Simulation summary

RuPt in R-3m by DFT (r2SCAN) -> cell length a 2.716 Å, lattice parameter c 27.13 Å, mass density 17.02 g/cm3, avg. NN distance r_NN 2.640 Å
alpha-Bi₂SeO₅ in Aem2, uniaxially strained by +1.6% along [001] by r2SCAN+D3(BJ) -> cell length a 11.30 Å, b-axis lattice constant 16.20 Å, lattice parameter c 5.568 Å, mass density 7.519 g/cm3, avg. NN distance r_NN 1.928 Å, minimum distance from Bi to its nearest neighbors 2.061 Å; vs expt.: Bi2SeO5 (Aem2): a = 11.425, b = 16.244, c = 5.487 Å (293 K, diffraction, on the paper's own axes)